Simulation summary

Task: estimate the DFT-PBEsol result for Fe2PdNi6 (space group C2/m).
Answer: magnetic moment 1.06 μB/atom

Q: What does r2SCAN+rVV10 give for a (110) slab of tetragonal Sc2FePt (space group P4/mmm) (d_slab = 11.2 Å)?
A: The magnetic moment is 0.41 μB/atom.

In experiments on Rh2NiGe (Fm-3m), the saturation moment per atom is 0.1425 μB (4.2 K, magnetization).
Q: What does DFT-PBEsol give for cubic Rh2NiGe (space group Fm-3m)?
A: The magnetic moment is 0.24 μB/atom.

Q: What does DFT-r2SCAN give for a (100) slab of tetragonal Cu2InFeSe4 (space group I-42m) (d_slab = 11.3 Å)?
A: The magnetic moment is 0.50 μB/atom.

Q: What does DFT-r2SCAN give for triclinic BaVSn2F8 (space group P-1)?
A: The magnetic moment is 0.25 μB/atom.

Q: What does DFT-HSE06 give for a (10-10) slab of hexagonal FeCoSi (space group P-62m) (d_slab = 20.3 Å)?
A: The magnetic moment is 1.23 μB/atom.

Q: What does PBEsol+U give for a (010) slab of monoclinic Ba2CoB2O6 (space group C2/m) (d_slab = 7.9 Å) (remark: not the ground state)?
A: The magnetic moment is 0.27 μB/atom.

Task: estimate the GAM result for cubic MnRhCoZn (space group F-43m).
Answer: magnetic moment 1.31 μB/atom